DFT results

According to r2SCAN, Ca2VIr3 [P63/mmc] has a resistivity ρ at 300 K of 36 μΩ-cm.

According to r2SCAN, intermetallic CuAl [P2$_{1}$/m, no. 11] has a resistivity ρ at 300 K of 7 μΩ-cm. When CuAl (body-centered orthorhombic) is measured, the resistivity is 11.4 μΩ cm.

At the r2SCAN level, Y6S5 [C2/m] shows a resistivity ρ at 300 K of 58 μΩ-cm.

At the r2SCAN level, the hafnium zirconium nitride HfZr$_{3}$N [Pm$\bar{3}$m, no. 221] shows a resistivity ρ at 300 K of 30 μΩ-cm.

At the r2SCAN level, Zr5GeSb3 [P63/mcm] shows a resistivity ρ at 300 K of 58 μΩ-cm.

At the r2SCAN level, β-ditantalum nitride shows a resistivity ρ at 300 K of 30 μΩ-cm. When Ta2N (hexagonal) is measured, the resistivity is 263 μΩ cm.

According to PBEsol + SOC, the tantalum vanadium silicide Ta$_{2}$V$_{3}$Si [P6$_{3}$/mmc, no. 194] has a resistivity ρ at 300 K of 67 μΩ-cm.

At the r2SCAN level, the yttrium hafnium nitride Y$_{2}$HfN$_{3}$ [P$\bar{3}$m1, no. 164] shows a resistivity ρ at 300 K of 16 μΩ-cm.

At the r2SCAN level, Ni2Zn3Ge [Fd-3m] shows a resistivity ρ at 300 K of 17 μΩ-cm.

At the r2SCAN level, the yttrium rhodium boride YRh$_{3}$B$_{2}$ [P6/mmm, no. 191] shows a resistivity ρ at 300 K of 31 μΩ-cm.

According to r2SCAN, the thulium cobalt silicide TmCoSi$_{2}$ [Cmcm, no. 63] has a resistivity ρ at 300 K of 21 μΩ-cm.

At the r2SCAN level, T2-V$_{5}$SiB$_{2}$ shows a resistivity ρ at 300 K of 23 μΩ-cm.

According to r2SCAN, HoZn [Pm-3m] has a resistivity ρ at 300 K of 46 μΩ-cm.

At the r2SCAN level, rock-salt scandium monosulfide shows a resistivity ρ at 300 K of 33 μΩ-cm. Measurements on it find a resistivity of 20 μΩ cm (300 K).

According to r2SCAN, A15 Mo$_{3}$Ge has a resistivity ρ at 300 K of 15 μΩ-cm. As measured, Mo3Ge (Pm-3n) has a resistivity of 33.5 μΩ cm.

According to PBEsol, monoclinic Cr3Se4 [C2/m] has a resistivity ρ at 300 K of 63 μΩ-cm. As measured, it has a resistivity of 1100 μΩ cm (polycrystal, 300 K, van der Pauw).